Computed values

Na2Au (I4/mcm) by LDA -> volume 23.1 Å³/atom; vs experiment: volume = 25.31 Å³/atom (diffraction)
InGaN2 (R-3m) by MACE-MPA-0 (machine-learned potential) -> volume 11.3 Å³/atom
ordered CdTe0.375S0.125Se0.5 (R3m) by PET-OMat-S (machine-learned potential) -> volume 31.7 Å³/atom
hexagonal CdS by GGA-PBE -> volume 26.0 Å³/atom; vs experiment: volume = 25.12 Å³/atom (diffraction)
Ir2Co (Immm) by GGA-PBEsol -> volume 12.8 Å³/atom
rhombohedral Sb by GGA-PBEsol -> volume 29.6 Å³/atom; vs experiment: volume = 30.21 Å³/atom (299 K, diffraction)
LaLuO3 (P3m1) by PBE+D3 -> volume 14.7 Å³/atom
GeSiC (P3m1) by PET-OMat-S (machine-learned potential) -> volume 14.1 Å³/atom
ordered GeS0.5Se0.5 (Pmc21) by LDA -> volume 20.3 Å³/atom
orthorhombic ZnSiN2 by PET-MAD-S 1.6 (machine-learned potential) -> volume 10.3 Å³/atom
CdGa2O4 (R3m) by GFN1-xTB (tight binding) -> volume 13.4 Å³/atom
CuIr3 (Pm-3m) by GGA-PBEsol -> volume 13.6 Å³/atom
GaAl2P3 (P3m1) by PET-OMat-S (machine-learned potential) -> volume 20.9 Å³/atom
hexagonal CdSe by GGA-PBEsol -> volume 28.2 Å³/atom; vs experiment: volume = 28.05 Å³/atom (diffraction)
orthorhombic-I ZrO2 (Pbca) by GGA-PBEsol -> volume 11.7 Å³/atom; vs experiment: ZrO2 (P21/c): volume = 11.73 Å³/atom (298 K, diffraction)
ordered Zr0.5Ti0.5S2 (P21212) by WC -> volume 20.1 Å³/atom
In2PO5 (P-1) by GGA-PBEsol -> volume 12.5 Å³/atom; vs experiment: volume = 12.28 Å³/atom (diffraction)
tetragonal PtO by GGA-PBEsol -> volume 12.7 Å³/atom; vs experiment: volume = 12.34 Å³/atom (diffraction)
ScHf2ZrN (Cmcm) by GGA-PBE -> volume 18.9 Å³/atom
InGaPAs (Pmn21) by GGA-PBEsol -> volume 23.9 Å³/atom
rock-salt HfN (Fm-3m) by r²SCAN (remark: doubtful: two programs disagree under PBEsol) -> volume 11.5 Å³/atom; vs experiment: volume = 11.53 Å³/atom (diffraction)
Hf5ScFeSb2 (Amm2) by SCAN -> volume 20.3 Å³/atom
ScVGe4 (F222) by GGA-PBEsol -> volume 15.9 Å³/atom
Ni2GaAs (Pmc21) by GGA-PBEsol -> volume 13.2 Å³/atom